Computed values

Task: estimate the r2SCAN meta-GGA result for ordered AlP0.25As0.75 in P-4m2 (ε_biax = +2% in the (001) plane).
Answer: theoretical lowest direct bandgap 1.601 eV

Task: estimate the DFT-LDA result for Nb3Pt2 in I4/mmm.
Answer: electronic density of states near the Fermi level (within about 0.2 eV) 0.724 states/eV per atom

Task: estimate the HSE06 hybrid DFT result for Co4SbAs3S4 in P1.
Answer: mean Sb–neighbor distance (4 nearest neighbors) 2.433 Å

In the lab, ScRh3 (Pm-3m) shows a volume of 14.93 Å³/atom (diffraction).
Q: What does BEEF-vdW give for ScRh3 in Pm-3m?
A: The V/N is 15 Å^3/atom.